DFT results

- ordered InSe0.5S0.5 in P-6m2, no. 187: PBE+D3(BJ) mass density 5.089 g cm⁻³, ⟨dNN⟩ 2.595 angstrom, a-axis lattice constant 3.952 angstrom, c lattice constant 16.44 angstrom, mean distance between the indium site and the 4 closest atoms 2.644 angstrom
- spinel V3O4, (001) biaxial strain, ε = +1.2%: DFT (PBEsol) mass density 4.857 g cm⁻³, ⟨dNN⟩ 1.957 angstrom, d_max from V to its first coordination shell 2.042 angstrom, (001) out-of-plane strain 1.224 %
- FeSb2 in Pnnm: DFT (PBEsol) mass density 8.588 g cm⁻³, ⟨dNN⟩ 2.525 angstrom, a-axis lattice constant 5.775 angstrom, b-axis lattice constant 6.428 angstrom, c lattice constant 3.118 angstrom, mean distance between the iron site and the 6 closest atoms 2.541 angstrom [lab value: density = 8.16 g/cm³ (loellingite, 298 K), a = 5.821, b = 6.51, c = 3.167 Å (marcasite, 20 K, synchrotron powder XRD, on the paper's own axes)]
- W2O3S3 in Cmmm, no. 65: DFT (PBEsol) mass density 5.673 g cm⁻³, ⟨dNN⟩ 2.063 angstrom, a-axis lattice constant 8.471 angstrom, b-axis lattice constant 9.337 angstrom, c lattice constant 3.788 angstrom, mean distance between the tungsten site and the 3 closest atoms 1.895 angstrom